Co2Sn2Th (#129), ferromagnetic (100) sheets with alternating magnetization by PBEsol -> density of states within about 0.2 eV of the Fermi energy 1.093 states/eV per atom, largest single-site spin moment (m_max) 0.000 μB, energy relative to the ferromagnetically initialized state 20.71 meV per Co atom
AgCo3 (#187) by r2SCAN -> density of states within about 0.2 eV of the Fermi energy 0.783 states/eV per atom, Fermi-surface average of v_F 3.300 10⁵ m/s, spin polarisation near the Fermi level -68.12 %, largest single-site spin moment (m_max) 1.866 μB
FeSbSe4, sheet by vdW-DF (remark: not the ground state) -> density of states within about 0.2 eV of the Fermi energy 0.692 states/eV per atom, spin polarisation near the Fermi level -33.00 %, largest single-site spin moment (m_max) 1.869 μB
ordered Na0.5Li0.5Ge (#44) by PBEsol -> density of states within about 0.2 eV of the Fermi energy 0.145 states/eV per atom, Fermi-surface average of v_F 4.334 10⁵ m/s
rock-salt NZr (#225) by r2SCAN -> density of states within about 0.2 eV of the Fermi energy 0.324 states/eV per atom, Fermi-surface average of v_F 10.47 10⁵ m/s
B2 GaRu by LDA -> density of states within about 0.2 eV of the Fermi energy 0.857 states/eV per atom, Fermi-surface average of v_F 5.009 10⁵ m/s, polycrystalline shear modulus in the Voigt-Reuss-Hill approximation 106.8 GPa, polycrystalline Young's modulus (Hill) 279.9 GPa, C11 355.3 GPa, C12 191.4 GPa
Cu3PSb (#187), at the lattice parameters of Cu3PAs by PBEsol -> density of states within about 0.2 eV of the Fermi energy 0.649 states/eV per atom
Mn3Co3Sn2 (P-4m2), -0.8% biaxial strain in the (001) plane by WC -> density of states within about 0.2 eV of the Fermi energy 1.160 states/eV per atom, spin polarisation near the Fermi level -45.32 %, largest single-site spin moment (m_max) 2.917 μB
AuBr4Li3 (#139) by PBE+D3 -> density of states within about 0.2 eV of the Fermi energy 0.087 states/eV per atom
NbS4W (#187), external pressure of 1.5 GPa by LDA -> density of states within about 0.2 eV of the Fermi energy 0.427 states/eV per atom
HfS2Te2W (#187) by rev-vdW-DF2 -> density of states within about 0.2 eV of the Fermi energy 0.538 states/eV per atom
FeMo (#123) by r2SCAN -> density of states within about 0.2 eV of the Fermi energy 0.654 states/eV per atom, spin polarisation near the Fermi level -37.58 %, largest single-site spin moment (m_max) 2.803 μB
CoSiTi (#189), ε_biax = -4.5% in the (0001) plane, all other strains zero by PBE -> density of states within about 0.2 eV of the Fermi energy 0.563 states/eV per atom
BInP2 (#156), uniaxially strained by +2% along [0001] by LDA -> density of states within about 0.2 eV of the Fermi energy 0.142 states/eV per atom
Ni4ZnPb (P-6m2) by PBE (remark: doubtful) -> density of states within about 0.2 eV of the Fermi energy 0.679 states/eV per atom
MoSTaTe3 (#156), shear strain of +2.25% between the [1-100] and [0001] directions by rev-vdW-DF2 -> density of states within about 0.2 eV of the Fermi energy 0.614 states/eV per atom, energy difference ΔE with respect to the unstrained lattice 0.360 meV per atom, shear stress component 0.224 GPa
Al2CoNi2 (#139) by r2SCAN -> density of states within about 0.2 eV of the Fermi energy 0.500 states/eV per atom
C3GeTa4 (#215) by r2SCAN -> density of states within about 0.2 eV of the Fermi energy 0.337 states/eV per atom
MoN (#194), -2% equibiaxial strain in (0001) by PBE -> density of states within about 0.2 eV of the Fermi energy 0.384 states/eV per atom, energy difference ΔE with respect to the unstrained lattice 19.37 meV per atom, average in-plane stress (tensile positive) -15.48 GPa
Ti2CrN3 (P-3m1) by LDA -> density of states within about 0.2 eV of the Fermi energy 0.597 states/eV per atom, spin polarisation near the Fermi level 28.00 %, largest single-site spin moment (m_max) 1.978 μB
Pb (#225) by LDA -> density of states within about 0.2 eV of the Fermi energy 0.474 states/eV per atom, Fermi-surface average of v_F 14.82 10⁵ m/s, direction-averaged Drude plasma frequency 9.705 eV, directionally averaged resistivity–mean free path product 7.906 10⁻¹⁶ Ω m² [measured: plasma energy = 7.36 eV (Drude fit by eye to infrared optical constants)]
CrMnSe2 (P4/mmm) by LDA -> density of states within about 0.2 eV of the Fermi energy 0.706 states/eV per atom, Fermi-surface average of v_F 5.070 10⁵ m/s, spin polarisation near the Fermi level -1.94 %, largest single-site spin moment (m_max) 3.571 μB
Ca2TiNbO6 (P4/mmm) by LDA -> density of states within about 0.2 eV of the Fermi energy 0.196 states/eV per atom
PtS4V (#10) by r2SCAN+D3(BJ) -> density of states within about 0.2 eV of the Fermi energy 0.433 states/eV per atom, spin polarisation near the Fermi level 63.97 %, largest single-site spin moment (m_max) 1.212 μB
Si2TaTi (#25) by PBEsol -> density of states within about 0.2 eV of the Fermi energy 0.555 states/eV per atom, Fermi-surface average of v_F 4.931 10⁵ m/s
WMo7 (P2/m) by PW91 -> density of states within about 0.2 eV of the Fermi energy 0.643 states/eV per atom
CdLiMgPd (#216) by PBE -> density of states within about 0.2 eV of the Fermi energy 0.371 states/eV per atom, Fermi-surface average of v_F 9.292 10⁵ m/s, polycrystalline shear modulus in the Voigt-Reuss-Hill approximation 23.35 GPa, polycrystalline Young's modulus (Hill) 62.70 GPa, C11 77.00 GPa, C12 61.06 GPa
GaLaMg (#187) by PBE -> density of states within about 0.2 eV of the Fermi energy 0.963 states/eV per atom, Fermi-surface average of v_F 2.893 10⁵ m/s
PdPt3Si4 (#6), +2.25% equibiaxial strain in (010) by LDA -> density of states within about 0.2 eV of the Fermi energy 0.251 states/eV per atom, average in-plane stress (tensile positive) 4.646 GPa
Li3Hg (Pm-3m), on the lattice of Ag3Hg by vdW-DF-cx -> density of states within about 0.2 eV of the Fermi energy 0.371 states/eV per atom, Fermi-surface average of v_F 8.205 10⁵ m/s
GeMoSi5Ti2 (#8), at the lattice parameters of MoW2GeSi5 by PBE -> density of states within about 0.2 eV of the Fermi energy 0.485 states/eV per atom
LaTaTe (#129), external pressure of 8 GPa by PW91 -> density of states within about 0.2 eV of the Fermi energy 1.422 states/eV per atom